First-principles data

compound & space group & case & method & remark & theoretical direct gap E_g,dir [eV] & expt. \\
\hline
Ge2PBr & - & two-dimensional crystal, uniaxially strained by -2.4% along a shortest lattice vector & HSE06@PBE & - & 1.966 & - \\
SiC3O8 & P3m1 & - & revPBE & - & 2.132 & - \\
Mg3BiH3 & Pm-3m & - & HSE06 & - & 2.198 & - \\
In3GaAlP2As3 & Cm & - & PBEsol & - & 0.395 & - \\
Hf3N4 & I-43d & - & HSE06@PBE & - & 3.064 & Hf3N4 (cubic Th3P4 type, I-43d): band gap 1.8 eV (nearly direct; spectroscopy combined with theory, soft X-ray spectroscopy) \\
In2SeS & R3m & biaxial ε_∥ = +1.5%, (0001) plane & PBEsol+D3(BJ) & doubtful: the gap is so narrow that the bands may be crossed or inverted & 0.128 & - \\
InGaO3 & R3c & -3% biaxial strain in the (0001) plane & PBEsol & - & 1.916 & unstrained InGaO3 (β-Ga2O3 type, C2/m): band gap 3.3 eV (approximate) \\
H4SnN2F2 & C2/m & shear strain of +1.5% between the [001] and [010] directions & GLLB-SC & - & 5.441 & - \\
39R-SiC & R3m & ε = +2.25% along [0001], all other strain components zero & GFN1-xTB (tight binding) & - & 2.930 & unstrained SiC (3C, F-43m): smallest direct gap 6.0 eV (298 K) \\
SrZrO3 & Pnma & biaxial ε_∥ = +2.25%, (001) plane & PBEsol & - & 3.586 & - \\
Cd3ZnS4 & Pm & biaxial ε_∥ = +0.5%, (001) plane & HSE06@PBE & - & 2.190 & - \\
altaite (PbTe) & - & - & GW (G₀W₀@LDA) & - & 1.006 & smallest direct gap 0.32 eV (rocksalt, 300 K, direct) \\
Cu2GaInS4 & I-4 & - & PBE & - & 0.320 & - \\
monoclinic ZrO2 & P21/c & uniaxial strain ε = +2.4% along [100] & PBEsol & - & 3.586 & unstrained ZrO2 (monoclinic, P21/c): smallest direct gap 5.3 eV (electron energy loss spectroscopy) \\
K2Na2OBr2 & I4/mmm & - & PBE+D3(BJ) & - & 1.196 & - \\
orthorhombic CsPbBr3 & - & uniaxial strain ε = +1% along [100] & HSEsol & - & 3.777 & - \\
tetragonal rutile SnO2 & - & - & HSE06@PBE & - & 2.379 & band gap 3.6 eV (rutile, direct, low temperature) \\
BiCuSeO & P4/nmm & at 16 GPa & revPBE+D3(BJ) & - & 0.946 & - \\
ZrSn3O8 & I-42m & - & WC & - & 1.952 & - \\
rhombohedral LaGaO3 & - & - & RPBE & - & 3.964 & LaGaO3 (Pnma): band gap 4.4 eV \\
Pb2ZrTiO6 & Fm-3m & - & PBE+U & - & 2.519 & - \\
SrCaSTe & R3m & - & revTPSS & - & 2.333 & - \\
GaAlSb2 & R3m & - & LDA & - & 0.388 & - \\
CuAu-ordered Ga2PAs & - & biaxial ε_∥ = -1%, (100) plane & GW (G₀W₀@PBE) & - & 1.605 & GaP0.5As0.5 (alloy, F-43m): smallest direct gap 2.04 eV (polycrystal, 1e+17 carriers per cm³, 300 K, electroreflectance) \\
cinnabar HgTe & - & - & HSE06 & - & 0.958 & HgTe (zincblende, F-43m): band gap 0.0 eV (298 K, zero-gap, direct) \\
GeSi3O8 & P2/m & biaxial ε_∥ = -2%, (010) plane & r2SCAN & - & 5.040 & - \\
B1 AlN & - & uniaxial strain ε = -1% along [111] & PBE & - & 5.580 & AlN (F-43m): smallest direct gap 5.93 eV (film, spectroscopic ellipsometry) \\
Al2B3N4P & Cm & - & LDA & - & 1.721 & - \\
Ga4P2AsSb & Pmm2 & - & r2SCAN+D3(BJ) & - & 0.833 & - \\
TlAlO2 & Fd-3m & - & GLLB-SC & - & 4.887 & - \\
InAlPAs & Pmm2 & - & HSE06@PBE & - & 1.822 & - \\
In2AlAs3 & Pm & - & HSE06@PBE & - & 0.975 & - \\